| Compound | Symmetry | System | Functional | Remark | Result | experiment |
|---|---|---|---|---|---|---|
| Sb2TaNbS8 | - | nanosheet | r2SCAN+D3(BJ)-ATM | - | formation energy from the elements -0.7 eV per atom | - |
| CoNiSi4 | C2/m, monoclinic | - | LDA | - | near-Fermi-level density of states (DOS, window half-width ≈ 0.4 eV) 0.190 states/eV per atom | - |
| antifluorite Rb2S | Fm-3m | - | r²SCAN | - | cell volume per atom 39 A^3/atom | volume 37.31 Å³/atom (diffraction) |
| WSSe | R3m, rhombohedral | nanosheet, 2 monolayers | PBE+D3(BJ) | - | mh* (harmonic average over directions) 1.155 m_e | - |
| Ba2SbVO6 | Pm, monoclinic | - | r²SCAN | doubtful: it includes the strain energy of another functional's geometry | formation energy from the elements -2.5 eV per atom | - |
| ordered Zr0.5Ti0.5O2 | Pmn2_1, orthorhombic | vanadium-on-titanium substitution, sublattice concentration 1/4 | PBEsol+U | - | cell spin magnetic moment 1 μB; highest spin magnetic moment among all atomic sites 0.965 μB | - |
| ordered Ga1.5Al0.5O3 | R3, rhombohedral | neutral vacant gallium site (Va(Ga)) (site 2 of 3), 40-atom simulation cell | HSE | - | calculated width of the largest electronic gap close to EF 3.142 eV; calculated energy of the lowest unoccupied state relative to the highest occupied state 1.245 eV; cell spin magnetic moment 3 μB; highest spin magnetic moment among all atomic sites 0.631 μB | Ga1.5Al0.5O3 (alloy, monoclinic beta, C2/m): band gap 5.15 eV (film, XPS energy loss onset) |
| Zn2PI | P3m1, trigonal | - | GGA-PBE | - | calculated band gap 0.8 eV | - |
| Sn2NBr | Pmn21 | sheet, 2 layers | PBE0@PBE | - | calculated minimum vertical band gap 1.500 eV | - |
| Zn2Al3 | Immm, orthorhombic | - | GGA-PBEsol | - | near-Fermi-level density of states (DOS, window half-width ≈ 0.2 eV) 0.353 states/eV per atom | - |
| Fe2PtNi | C2/m, monoclinic | (010) face, 5.4 Å slab | GGA-PBE | - | near-Fermi-level density of states (DOS, window half-width ≈ 0.2 eV) 0.958 states/eV per atom; DOS spin polarization near EF -62.19 %; highest spin magnetic moment among all atomic sites 3.005 μB | - |
| BaCaZr2O6 | Imm2, orthorhombic | (100) face, 8.8 Å slab | AM05 | - | electron affinity 2.1 eV | - |
| Bi3Se4 | R-3m | sheet, 1 layer | PET-OMat-S (machine-learned potential) | doubtful: it includes the strain energy of another functional's geometry | formation energy from the elements -0.3 eV per atom | - |
| BiSbS3 | C2/m, monoclinic | nanosheet, 2 monolayers | PBE+rVV10L | - | electron affinity 5.0 eV | - |
| WC-type tantalum monoarsenide | - | (11-20) face, 10.1 Å slab | GGA-PBEsol | - | surface energy 2.3 J/m^2 | - |
| SrAuSi3 | I4mm | (100) surface, 4.4 Å film | PET-OMat-S (machine-learned potential) | - | surface energy 0.7 J/m^2 | - |